compound	space group	system	functional	remark	result	measured
K2Na2SSe	P4mm	As substituting for S, 1 in 4	SOGGA	-	total magnetic moment per cell 1 μB	-
ordered Sn0.125Ge0.3125Si0.5625	#1	neutral vacant Sn site (next to 1 Ge and 3 Si), relative to the pure elements, supercell of 32 atoms	vdW-DF-C09	doubtful: it includes the strain energy of another functional's geometry	E_form 1.23 eV	-
RhTi5	#123	-	GGA-PBEsol	-	density of states within about 0.4 eV of the Fermi energy 1.300 states/eV per atom	-
Zr4RhCo	I422	neutral B interstitial, 24-atom cell, from the pure elements	GGA-PBEsol	-	E_form -0.05 eV	-
PtTe5	#65	Au on the Pt site, sublattice concentration 1/6	optPBE-vdW	doubtful: it includes the strain energy of another functional's geometry	substitutional energy 0.62 eV	-
ordered GeS1.5Se0.5	#8	As on the Se site, sublattice concentration 1/6	rVV10	-	total magnetic moment per cell 1 μB; largest atomic spin magnetic moment 0.415 μB	-
CoTiSi	#157	Re on the Si site (next to 6 Co and 3 Ti), sublattice concentration 1/9	GGA-PBEsol	-	substitutional energy 2.99 eV	-
L12 Ni3Mn(311)	-	5.3-Å-thick slab	HISS	-	density of states within about 0.2 eV of the Fermi energy 0.247 states/eV per atom; spin polarisation near the Fermi level 0.01 %; largest atomic spin magnetic moment 4.291 μB	-
AlGa3InP5(010)	#8	3.9-Å-thick slab	HSE12	-	calculated direct band gap 2.962 eV	-
In4GaN5	Imm2	(100) surface, 6.9 Å film	LDA	-	calculated direct band gap 0.846 eV	Ga0.2In0.8N (alloy, P63mc): band gap 0.98 eV (film, 10 K, photoluminescence)
Pd3Au2In2	R-3m	-	r²SCAN+rVV10	-	density of states within about 0.4 eV of the Fermi energy 0.326 states/eV per atom	-
YZrN2	P4/mmm	-	GGA-PBEsol	-	c13 91.74 GPa; c33 479.9 GPa; c44 144.5 GPa; Poisson's ratio (Voigt–Reuss–Hill average) 0.209; polycrystalline longitudinal elastic wave velocity v_l 7.992 km s⁻¹; transverse acoustic velocity v_T in polycrystalline form 4.845 km s⁻¹	-